Calculated properties

When Pb3Ge2Sn in Imm2, No. 44 is calculated with TASK, the N(E) within ~0.2 eV of E_F is 0.181 states/eV per atom.
When hcp Al (-0.8% uniaxial deformation along [0001]) is calculated with MS2, the N(E) within ~0.2 eV of E_F is 0.406 states/eV per atom, the mean magnitude of the group velocity on the Fermi surface is 15.27 10⁵ m/s, the strain energy per atom is 0.305 meV/atom and the stress along the uniaxial loading direction (positive for tension) is -1.040 GPa.
We ran r²SCAN on LaNiAl4Ge2 in R-3m, No. 166 ((0001) in-plane biaxial strain of -2%) and found that its N(E) within ~0.2 eV of E_F is 0.191 states/eV per atom, its strain energy per atom is 9.996 meV/atom and its ⟨σ_∥⟩ (tension positive) is -4.290 GPa.
When Ta6NiPt3 in Amm2, No. 38 ((100) in-plane biaxial strain of +0.75%) is calculated with GGA-PBEsol, the N(E) within ~0.2 eV of E_F is 0.778 states/eV per atom, the strain energy per atom is 2.299 meV/atom and the ⟨σ_∥⟩ (tension positive) is 2.899 GPa.
We ran HSE03 on Mo5Pt3 in Cmmm, No. 65 (fixed Nb5Pt3 cell) and found that its N(E) within ~0.2 eV of E_F is 0.800 states/eV per atom.
We ran HSE on MgZr2Ga in P4/mmm, No. 123 and found that its N(E) within ~0.2 eV of E_F is 0.676 states/eV per atom, its G_VRH is 43.53 GPa, its E_VRH is 112.6 GPa, its C11 is 142.7 GPa, its C12 is 61.36 GPa and its C13 is 72.18 GPa.
When Cu3Ti-type Cu3Sn ((010) in-plane biaxial strain of -3.6%) is calculated with PBEsol+D3(BJ), the N(E) within ~0.2 eV of E_F is 0.241 states/eV per atom.
We ran LDA on Ag3NiCu2Sn2 in Amm2, No. 38 and found that its N(E) within ~0.2 eV of E_F is 0.388 states/eV per atom.
When Pb2Ge3 in R3m, No. 160 is calculated with optB86b-vdW, the N(E) within ~0.2 eV of E_F is 0.178 states/eV per atom.
When YCo4Ga in F-43m (-3% uniaxial strain along [001]) is calculated with SCAN, the N(E) within ~0.2 eV of E_F is 0.874 states/eV per atom, the spin polarisation in the vicinity of the Fermi level is -41.52 % and the largest local magnetic moment (spin contribution) is 1.718 Bohr magnetons. As measured, unstrained YCo4Ga (alloy, P6/mmm) has an ordered moment of 1 μB (for Co, 293 K, neutron powder diffraction).
When YTaAs in I4/mmm (+1.5% biaxial strain in the (001) plane) is calculated with r²SCAN, the N(E) within ~0.2 eV of E_F is 0.578 states/eV per atom, the strain energy per atom is 7.675 meV/atom and the ⟨σ_∥⟩ (tension positive) is 3.846 GPa.
When HfZrMoRh in P4mm, No. 99 (at p = 6 GPa) is calculated with GGA-PBEsol, the N(E) within ~0.2 eV of E_F is 0.810 states/eV per atom and the mean magnitude of the group velocity on the Fermi surface is 3.402 10⁵ m/s.
We ran rVV10 on 1T-TiS2 ([11-20]–[1-100] shear strain: +1.12%) and found that its N(E) within ~0.2 eV of E_F is 0.146 states/eV per atom, its strain energy per atom is 0.401 meV/atom and its shear stress σ_s is 0.593 GPa.
We ran HSE on SrCu2Sn2 in C2/m (+2% uniaxial strain along [001]) and found that its N(E) within ~0.2 eV of E_F is 0.301 states/eV per atom, its strain energy per atom is 3.767 meV/atom and its stress along the uniaxial loading direction (positive for tension) is 2.623 GPa.
We ran MVS on Cr2Mn3Al in P4/mmm, No. 123 (at p = 20 GPa) and found that its N(E) within ~0.2 eV of E_F is 0.647 states/eV per atom.
We ran GGA-PBEsol on SrMo2Si2C in P4/mmm (+1.2% shear strain between [100] and [001]) and found that its N(E) within ~0.2 eV of E_F is 0.474 states/eV per atom, its strain energy per atom is 0.646 meV/atom and its shear stress σ_s is 1.068 GPa.
We ran r²SCAN on TiNb4 in R-3m, No. 166 and found that its N(E) within ~0.2 eV of E_F is 1.404 states/eV per atom.
When Zr4CN in Cmmm, No. 65 ((010) in-plane biaxial strain of +2%) is calculated with r²SCAN, the N(E) within ~0.2 eV of E_F is 0.540 states/eV per atom, the strain energy per atom is 14.47 meV/atom and the ⟨σ_∥⟩ (tension positive) is 6.754 GPa.
We ran r2SCAN+rVV10 on LaNiAgGa in R3m, No. 160 (fixed LaNiCuGa cell) and found that its N(E) within ~0.2 eV of E_F is 0.660 states/eV per atom and its mean magnitude of the group velocity on the Fermi surface is 4.018 10⁵ m/s.
We ran HSE on Heusler ScPd2Sn in Fm-3m, No. 225 (+1% uniaxial deformation along [001]) and found that its N(E) within ~0.2 eV of E_F is 0.360 states/eV per atom and its mean magnitude of the group velocity on the Fermi surface is 6.595 10⁵ m/s.
When BaMnP in P4/nmm, No. 129 is calculated with HSE (remark: doubtful: it relaxed to a cell whose proportions differ from the given one's by over 8%), the N(E) within ~0.2 eV of E_F is 0.195 states/eV per atom, the spin polarisation in the vicinity of the Fermi level is -61.16 %, the G_VRH is 16.94 GPa, the E_VRH is 42.06 GPa, the C11 is 92.69 GPa and the C12 is 15.04 GPa.
We ran HISS on TiPtZn in P4/nmm, No. 129 and found that its N(E) within ~0.2 eV of E_F is 0.292 states/eV per atom.
We ran HSE06+D3(BJ) on SbO2At in Cmcm, No. 63 ((001) in-plane biaxial strain of -1%) (remark: doubtful) and found that its N(E) within ~0.2 eV of E_F is 0.142 states/eV per atom.
When RuPdSi in F-43m, No. 216 is calculated with r2SCAN+rVV10, the N(E) within ~0.2 eV of E_F is 0.643 states/eV per atom and the mean magnitude of the group velocity on the Fermi surface is 5.509 10⁵ m/s.
When Ag4SnSb in P4/mmm, No. 123 is calculated with rev-vdW-DF2, the N(E) within ~0.2 eV of E_F is 0.350 states/eV per atom.
We ran BEEF-vdW on HfSn2Te6 in P-3m1 (+2% biaxial strain in the (0001) plane) and found that its N(E) within ~0.2 eV of E_F is 0.385 states/eV per atom, its strain energy per atom is 5.665 meV/atom and its ⟨σ_∥⟩ (tension positive) is 1.204 GPa.
When MnPd2PtO6 in Cmmm, No. 65 is calculated with OFR2, the N(E) within ~0.2 eV of E_F is 0.366 states/eV per atom, the spin polarisation in the vicinity of the Fermi level is -35.09 % and the largest local magnetic moment (spin contribution) is 3.809 Bohr magnetons.
When YbHgSn in P6_3mc, No. 186 ((0001) in-plane biaxial strain of +1%) is calculated with WC (remark: doubtful), the N(E) within ~0.2 eV of E_F is 1.011 states/eV per atom.
We ran r²SCAN on Ag4Al in Immm (at 5 GPa) and found that its N(E) within ~0.2 eV of E_F is 0.225 states/eV per atom.
When L12 CrPt3 in Pm-3m, No. 221 (+1.5% biaxial (001) strain at constant perpendicular cell length) is calculated with LAK, the N(E) within ~0.2 eV of E_F is 1.382 states/eV per atom, the spin polarisation in the vicinity of the Fermi level is 47.91 %, the largest local magnetic moment (spin contribution) is 3.322 Bohr magnetons, the strain energy per atom is 8.379 meV/atom and the ⟨σ_∥⟩ (tension positive) is 5.682 GPa. When unstrained CrPt3 (Pm-3m) is measured, the ordered moment is 2.22 μB (for Cr, 300 K, ordered alloy).
When NbNi2 in Cmcm, No. 63 is calculated with LDA, the N(E) within ~0.2 eV of E_F is 0.745 states/eV per atom.
We ran AM05 on Sr2AuCoSi2 in P-4m2, No. 115 (remark: not the ground state) and found that its N(E) within ~0.2 eV of E_F is 0.740 states/eV per atom, its spin polarisation in the vicinity of the Fermi level is -20.80 % and its largest local magnetic moment (spin contribution) is 0.965 Bohr magnetons.